Computed values

Crystal & Space group & Theory & Cell volume per atom [Å³/atom] & experimental value \\
\hline
monoclinic SbAs3Se4F6 & P21/m, no. 11 & r2SCAN+D4 & 21.9 & volume = 22.60 Å³/atom (diffraction) \\
orthorhombic LiNiSnO4 & Imma, no. 74 & DFT (r2SCAN) & 10.9 & - \\
monoclinic NaFe2O2N & Cc, no. 9 & DFT (r2SCAN) & 12.7 & - \\
tetragonal NaNiPd2O4 & P42/mmc, no. 131 & DFT (r2SCAN) & 10.7 & - \\
tetragonal rubidium calcium trichloride & P4/mmm, no. 123 & r2SCAN+rVV10 & 28.2 & - \\
tetragonal BeP2O4F4 & I4122, no. 98 & r2SCAN+rVV10 & 24.9 & - \\
orthorhombic lithium borofluoride & Cmcm, no. 63 & DFT (r2SCAN) & 10.0 & LiBF4 (P3121): volume = 12.67 Å³/atom (200 K, diffraction) \\
rhombohedral Rb2NaAu3Bi2 & R3m, no. 160 & r2SCAN+rVV10 & 30.2 & - \\
monoclinic Na2FeCl2F4 & C2/m, no. 12 & r2SCAN+U & 16.2 & - \\
BaLa2W2O3N4 & I4/mmm & r2SCAN+rVV10 & 13.8 & - \\
CsZn2(BO3)F2 & R32 & r2SCAN+rVV10 & 16.4 & - \\
tetragonal PuNi2Si2 & I4/mmm, no. 139 & DFT (r2SCAN) & 15.0 & - \\
tetragonal LaFe2Sb2 & I4/mmm, no. 139 & DFT (r2SCAN) & 22.8 & - \\
orthorhombic TaSbO4F2 & Ima2, no. 46 & DFT (r2SCAN) & 17.9 & - \\
orthorhombic Sc2Ni3GeSi4 & Ibam, no. 72 & DFT (r2SCAN) & 14.2 & - \\
orthorhombic KNaPbBr4 & Imma, no. 74 & DFT (r2SCAN) & 38.3 & - \\
orthorhombic Be(H2PO2)(OH) & I212121, no. 24 & DFT-PBE & 14.5 & - \\
orthorhombic KAuTe & Cmme, no. 67 & DFT (r2SCAN) & 34.8 & KAuTe (P63/mmc): volume = 30.36 Å³/atom (diffraction) \\
orthorhombic TcMnP2 & Pmn21, no. 31 & DFT (r2SCAN) & 13.3 & - \\
LuScCuZn & P4/nmm & DFT-PBEsol & 18.3 & - \\
Rb3Te2S & P-62m & r2SCAN+rVV10 & 42.1 & - \\
triclinic PbHfF7 & P1, no. 1 & DFT (r2SCAN) & 15.2 & - \\
monoclinic indium(II) sulfide & C2/m, no. 12 & DFT-PBE & 30.4 & InS (Pnnm): volume = 23.29 Å³/atom (diffraction) \\
rhombohedral LaZnNS & R3m, no. 160 & r2SCAN+rVV10 & 19.5 & - \\